Calculated properties

Within DFT-r2SCAN, the BaMgPt₂O₆ (0001) surface (P3̄1m) is found to have an ionisation energy of 2.3 eV.

Ti3Os3Si2P (P-62m) was studied in r2SCAN+rVV10, where its atomic volume equals 14 Å³ per atom.

LaY₂Mg (R3̄m) was studied in DFT-r2SCAN, where its magnetic moment equals 0.0 Bohr magnetons per atom.

gallium nitride (P6₃mc) (temperature: 300, grain: 20) was studied in Boltzmann equation in PET-MAD, on a structure that the potential relaxed and DFT didn't, where its mean phonon thermal conductivity κph at 300 K and 20 nm grain size from the Boltzmann transport equation with a machine-learned interatomic potential equals 21.05 W/m-K.

Within DFT-PBEsol, Sn₂AsS (R3̄m) is found to have a heat of formation of -0.2 eV atom⁻¹.

SrCo₂Al₉ (Cmc2₁) was studied in phonons alone in r2SCAN, at 300 K, where its r2SCAN electron mean free path at 300 K equals 3.2 nm.

Experimentally, TeO2 (P43212) has a band gap of 3.69 eV (powder, 295 K, diffuse reflectance). Experimentally, TeO2 (alpha-TeO2 (paratellurite), P41212) has a smallest direct gap of 3.79 eV (powder, diffuse reflectance spectroscopy). Within QSGW with the vertex, TeO2 (Pca21) is found to have an Eg (QSGW with vertex corrections) of 4.41 eV and a lowest direct QP bandgap (QSGW incl. vertex correction) of 4.70 eV.

Experimentally, BaTiO3 (P4mm) has a band gap of 3.1 eV (single crystal). rhombohedral barium titanate was studied in G0W0 with spin-orbit coupling, where its calculated E_gap equals 4.4 eV.

Within r2SCAN+U, Mo2Si2O7 (C2/m) is found to have an atomic volume of 12 Å³ per atom.

Cu3GeO4 (C2/m) was studied in DFT-r2SCAN, where its atomic volume equals 11 Å³ per atom.

Within DFT-r2SCAN, the Sc₂B₂S (101̄3) surface (P6̄m2) is found to have a γ_surf of 1.7 J/m^2.

the NaSbTe₂ (101̄1) surface (R3̄m) was studied in r2SCAN+rVV10, where its γ_surf equals 0.4 J/m^2.

KCuS₂ (P4/mbm) was studied in DFT-r2SCAN, where its bulk modulus B0 equals 31 GPa.

Within revTPSS, L12 Fe₃Ni (Pm3̄m) is found to have a density ρ of 8.47 g/cm³ and a N(EF) of 1.18 per eV per atom.

CoSc3O6 (R-3) (temperature: 300) was studied in DFT-HSE06, where its κL along the highest-κL direction (BTE, HSE06, 300 K) equals 21.49 W/m-K, its mean lattice contribution to the thermal conductivity at 300 K with all elements monoisotopic (Boltzmann equation, HSE06) equals 20.70 W/m-K, its relative contribution of four-phonon processes to the scattering of heat-carrying modes at 300 K, from the Boltzmann transport equation with HSE06 equals 2.1 %, its thermal-conductivity-weighted median phonon mean free path at 300 K from HSE06 BTE calculations equals 73.6 nm, its κph(300 K) along a from HSE06 Boltzmann transport calculations equals 21.49 W/m-K and its HSE06 phonon thermal conductivity in the b direction at 300 K from Boltzmann transport theory equals 21.49 W/m-K.

SbAsTe₃ (Pnma) was studied in r2SCAN+rVV10, where its density ρ equals 6.01 g/cm³, its energy relative to competing phases equals 46 meV per atom and its cohesive energy equals 2.68 eV atom⁻¹.

Sr₃LaFe₂Mo₂O₁₂ (P4̄) was studied in DFT-r2SCAN, where its maximum local magnetic moment equals 3.70 μ_B, its volume magnetization μ0M equals 0.33 T, its absolute value of the spin polarization at EF equals 100 % and its energy by which FM order is favored over the best competing order equals 14 meV per magnetic atom.

Within r2SCAN+rVV10, the (111) surface of KAuH3 (Cmmm) is found to have an ionisation energy of 4.0 eV.

TiVO₃ (C2/m) was studied in r2SCAN+U with independent particles and r2SCAN+U's gap, where absorption reaches 1 per μm, where its photon energy at which the absorption coefficient reaches 1 μm⁻¹ equals 0.94 eV.

Within rev-vdW-DF2, Sb₂Te₇ (C2/m) (no spin) is found to have an atomic volume of 32 Å³ per atom.

Within rev-vdW-DF2, Sr2Te5F2 (Cmcm) is found to have a magnetic moment of 0.0 Bohr magnetons per atom.

Within r2SCAN, from the optical spectrum, NbSe₅ (Cmcm) is found to have an intraband plasma frequency of 3.41 eV.

FeGa2N3 (I-4m2) was studied in Meep, on r2SCAN with the gap of HSE06, where its wire-grid ER (193 nm) equals 35.5 dB and its transmittance of the wire-grid polarizer at 193 nm equals 28 %.

NaPtHg (F4̄3m) was studied in DFT-r2SCAN, where its bulk modulus B0 equals 59 GPa.

Within DFT-r2SCAN, Re₃Mn (P6₃/mmc) is found to have a heat of formation of 0.0 eV atom⁻¹.

Within r2SCAN+U, AlV₂O₄ (I4₁/amd) is found to have a maximum local magnetic moment of 1.83 μ_B, a volume magnetization μ0M of 0.00 T, an absolute value of the spin polarization at EF of 0.00 % and an energy by which FM order is favored over the best competing order of -191.8 meV per magnetic atom.

Li₄ScTi₃O₈ (P4̄m2) was studied in DFT-r2SCAN, where its polarised reflectance contrast ΔR at 633 nm equals 34 points, its average interband ε2 from 800 to 2500 nm equals 4.3, its average 700–1350 nm optical absorption per particle volume for a small spherical nanoparticle in water equals 37.3 μm² per μm³ and its average 400–700 nm optical absorption per particle volume for a small spherical nanoparticle in water equals 11.6 μm² per μm³.

PaMn₂ (I4/mmm) was studied in DFT-r2SCAN, where its hyperbolic bandwidth equals 0.00 eV, its C*ab equals 8, its color coordinate L* equals 83, its a* (redness/greenness) equals 3, its b* component in CIE L*a*b* color space equals 7 and its minimum plasma frequency over polarization directions equals 3.53 eV.

Within r2SCAN+rVV10, BaZnSnAs (I4/mmm) is found to have a heat of formation of -0.7 eV atom⁻¹.

Experiment gives FeAsSe (P21/c) a density of 7.24 g/cm³ (arsenopyrite type, 298 K, X-ray density). Within r2SCAN+rVV10, FeAsSe (P2₁/c) is found to have a density ρ of 7.48 g/cm³, an energy relative to competing phases of 30 meV per atom and a cohesive energy of 3.80 eV atom⁻¹.

Within DFT-r2SCAN, AuScO₂ (R3̄m) (temperature: 300) is found to have a max. principal κL (300 K, BTE, r2SCAN) of 22.42 W/m-K, a lattice contribution to the thermal conductivity at 300 K (directional average, single isotope per element, r2SCAN + BTE) of 17.84 W/m-K, a r2SCAN BTE 4ph share of heat-carrying phonon scattering at T = 300 K of 13.2 %, a cutoff MFP giving half of the total lattice thermal conductivity at 300 K by the BTE with the r2SCAN meta-GGA of 44.5 nm, a r2SCAN-BTE κl ∥ a at 300 K of 15.53 W/m-K and a component of the lattice thermal conductivity tensor along b at 300 K (DFT-r2SCAN, BTE) of 15.53 W/m-K.

B₄As₃P (P4̄3m) was studied in DFT-HSE06, where its magnetic moment equals 0.0 Bohr magnetons per atom.